Calculated properties

Crystal, Space group, System, expt., Functional, Remark, Enthalpy of formation [eV atom⁻¹]
Cu2IrPt, No. 160, -, -, SevenNet-l3i5 (machine-learned potential), -, 0.02
In6PAs5, No. 8, -, -, r2SCAN+D3(BJ), doubtful: it includes the strain energy of another functional's geometry, -0.36
TiZr2HfS8, No. 121, -, -, SevenNet-0+D3(BJ) (machine-learned potential), -, -1.47
In4CdZnSe8, No. 5, -, -, DFT-PBEsol, -, -0.54
ZrAl2BaSe6, No. 121, -, -, DFT-PBE, -, -0.96
Fe2BiScO6, No. 146, -, -, PW91, doubtful: it includes the strain energy of another functional's geometry, -1.72
SiC4, R3m, -, -, DFT (LDA), doubtful: it includes the strain energy of another functional's geometry, 0.38
Cd2ZnTe3, P3m1, P3m1 order with 33% unlike pairs, -, DFT-PBE, -, -0.44
vanadium hemicarbide, No. 227, -, "V2C (phase not stated): formation enthalpy = -146 kJ/mol, or -0.504 eV/atom (298 K)", DFT-PBE, doubtful: it includes the strain energy of another functional's geometry, -0.41
BiMn2Cl, No. 187, -, -, DFT-r2SCAN, doubtful: it includes the strain energy of another functional's geometry, -0.28
TaCu2N2Br, No. 187, -, -, DFT-PBEsol, doubtful: it includes the strain energy of another functional's geometry, -0.17
Ni3Cu3Sb2, Pmm2, -, -, DFT (LDA), doubtful: it includes the strain energy of another functional's geometry, -0.04
In3Ga2AlAs6, P3m1, -, -, DFT-PBEsol, -, -0.24
AlGa3B2N6, No. 38, -, -, SevenNet-0 (machine-learned potential), doubtful: it includes the strain energy of another functional's geometry, -0.25
Sn3N4, I-43d, -, -, PET-OMat-S (machine-learned potential), -, 0.28
Mo2Hf, No. 227, -, "formation enthalpy = -19.2 kJ/mol (powder, high-temperature direct synthesis calorimetry)", DFT-r2SCAN, -, -0.17
Sn3TiS8, No. 166, -, -, DFT-r2SCAN, doubtful: it includes the strain energy of another functional's geometry, -0.71
InCdHg4Sr2, No. 166, -, -, vdW-DF-cx, -, -0.50
B2 AuCd, No. 221, -, "formation enthalpy = -37.8 kJ/mol, or -0.196 eV/atom", DFT-r2SCAN, -, -0.20
PtPbCSn, No. 156, -, -, DFT-PBEsol, doubtful: it includes the strain energy of another functional's geometry, 0.78
Sc6Se2Te7, C2/m, -, -, rSCAN, doubtful: it includes the strain energy of another functional's geometry, -1.49
ReMoS3Se, No. 6, -, -, r2SCAN+rVV10, doubtful: it includes the strain energy of another functional's geometry, -0.67
Hf2CS2, No. 139, -, -, DFT (LDA), -, -0.89
InCuSSe, No. 25, -, -, MACE-MPA-0 (machine-learned potential), -, -0.47